{"formula": "CaMn2As2", "sg": "P4/nmm", "xc": "HSE06", "remark": "not the ground state", "spin polarisation near the Fermi level [%]": -35.23, "largest spin moment on one atom [μB]": 4.323}
{"formula": "TiMo₂S₆", "sg": "Cm", "case": "biaxial ε_∥ = +1%, (100) plane", "xc": "r²SCAN+D3(BJ)", "longest distance from Mo to its first shell of neighbours [Å]": 2.435, "strain normal to the (100) plane [%]": -0.886}
{"formula": "ScTiPbN", "sg": "P3̄m1", "xc": "SCAN+rVV10", "energy of formation [eV per atom]": -1.28}
{"formula": "Y₄SeS₂", "sg": "R3̄m", "xc": "r²SCAN", "density of states within about 0.2 eV of the Fermi level [states/eV per atom]": 0.486, "shear modulus (Hill average) [GPa]": 40.53, "Young's modulus (Hill average) [GPa]": 103.4, "elastic constant C11 [GPa]": 138.2, "elastic constant C12 [GPa]": 30.66, "elastic constant C13 [GPa]": 56.36}
{"formula": "CaMnAu2", "sg": "Fm-3m", "xc": "r²SCAN", "bulk modulus [GPa]": 76}
{"formula": "C₄Cl₃CoO₄Sn", "sg": "R3", "xc": "rVV10", "energy of formation [eV per atom]": -0.90}
{"formula": "WMoSi4C6", "sg": "P3m1", "xc": "r²SCAN", "volume [Å³ per atom]": 11.2}
{"formula": "TaNb3S5Te3", "sg": "P3m1", "xc": "r²SCAN+D3(BJ)", "density of states within about 0.4 eV of the Fermi level [states/eV per atom]": 0.663}
{"formula": "Ti₂W₂C₃", "sg": "R3̄m", "xc": "PET-OMat-S (machine-learned potential)", "lowest optical phonon at the zone centre (negative if imaginary) [cm⁻¹]": 62.40}
{"formula": "RbZnCoH₆", "sg": "P312", "xc": "GGA-PBEsol", "bulk modulus [GPa]": 40}
{"formula": "Ti₂Ag₅", "sg": "R3̄m", "xc": "GGA-PBEsol", "energy of formation [eV per atom]": 0.01}
{"formula": "Pt3Cu4", "sg": "R3m", "xc": "r²SCAN", "energy of formation [eV per atom]": -0.10}
{"formula": "Be2SbN3", "sg": "Cmc21", "xc": "DD-RSH-CAM", "calculated band gap [eV]": 3.67}
{"formula": "Y₃PdNiCuAl₃", "sg": "P6̄", "xc": "r²SCAN", "volume [Å³ per atom]": 19.0}
{"formula": "C₁₂H₄I₄Te₂S₄", "sg": "P1̄", "xc": "rVV10", "lowest optical phonon at the zone centre (negative if imaginary) [cm⁻¹]": 22.26}
{"formula": "C2HgN2Se2", "sg": "C2/m", "case": "at 2 GPa", "xc": "GLLB-SC", "mean electron mass [electron masses]": 0.76}
{"formula": "RaCrS₂", "sg": "P4/nmm", "case": "spin-unpolarized", "xc": "SCAN", "remark": "doubtful: it includes the strain energy of another functional's geometry", "energy relative to the ferromagnetic start [meV per Cr atom]": 2303}
{"formula": "Zr₅NiZn₄", "sg": "P4/mmm", "xc": "r²SCAN", "remark": "doubtful: the average over energy may be far from the value at the Fermi level itself, and can even change the other way", "density of states within about 0.2 eV of the Fermi level [states/eV per atom]": 0.727}
{"formula": "Nb₂SbO₇F", "sg": "Cmmm", "case": "biaxial ε_∥ = +3%, (001) plane", "xc": "mBJ", "remark": "doubtful", "hole mass (harmonic mean over directions) [m_e]": 3.000}
{"formula": "MgZnSSe", "sg": "P2/m", "case": "at 6 GPa", "xc": "vdW-DF3-opt1", "density of states within about 0.2 eV of the Fermi level [states/eV per atom]": 0.184}
{"formula": "Ca5Ir3S12", "sg": "P-62m", "case": "-0.8% uniaxial strain along [1-100]", "xc": "MACE-MPA-0 (machine-learned potential)", "volume [Å³ per atom]": 20.8}
{"formula": "Sr2TeSe2", "sg": "I4/mmm", "case": "at 4 GPa", "xc": "r²SCAN", "volume [Å³ per atom]": 28.4}
{"formula": "ZnInPTe", "sg": "R3m", "xc": "BLYP", "volume [Å³ per atom]": 30.2}
{"formula": "Ag₆Ge₂O₇", "sg": "P2₁", "case": "under uniaxial strain of +1% in the [001] direction", "xc": "GGA-PBEsol", "volume [Å³ per atom]": 14.3, "lab value": "unstrained Ag6Ge2O7 (P21): volume 14.50 Å³/atom (diffraction)"}
{"formula": "moganite (silicon dioxide)", "xc": "BKS (force field)", "remark": "doubtful", "volume [Å³ per atom]": 12.1, "lab value": "volume 12.67 Å³/atom (298 K, diffraction)"}
{"formula": "AgC2N3", "sg": "Pnma", "case": "-1.2% biaxial strain in the (100) plane", "xc": "GGA-PBEsol", "remark": "doubtful", "hole mass (harmonic mean over directions) [m_e]": 1.181}
{"formula": "bixbyite indium sesquioxide", "xc": "HSE06", "calculated band gap [eV]": 2.57, "lab value": "band gap 2.6 eV (298 K, indirect)"}
{"formula": "Zr3TiSb4", "sg": "P-6m2", "case": "P-6m2 order with 0% unlike pairs", "xc": "GGA-PBEsol", "energy of formation [eV per atom]": -0.65}
{"formula": "Fe₂Ga", "sg": "P3̄m1", "xc": "GGA-PBEsol", "elastic constant C12 [GPa]": 129.4, "elastic constant C13 [GPa]": 90.57, "elastic constant C33 [GPa]": 341.9, "elastic constant C44 [GPa]": 63.60, "largest spin moment on one atom [μB]": 2.252, "Poisson's ratio (Hill average)": 0.344}
{"formula": "C₁₀H₄Br₂N₄S₄", "sg": "P2₁/c", "xc": "HISS", "mean electron mass [electron masses]": 1.46}
{"formula": "MnNi₆Mg", "sg": "P6̄m2", "xc": "r²SCAN", "density [g/cm³]": 7.769, "mean distance to the nearest neighbour [Å]": 2.489, "lattice constant a [Å]": 5.092, "lattice constant c [Å]": 4.105, "mean distance from the Mg site to its 12 nearest neighbours [Å]": 2.552}
{"formula": "MgTiVO₄", "sg": "Cm", "xc": "r²SCAN", "remark": "not the ground state", "mean distance from the Mg site to its 3 nearest neighbours [Å]": 1.967}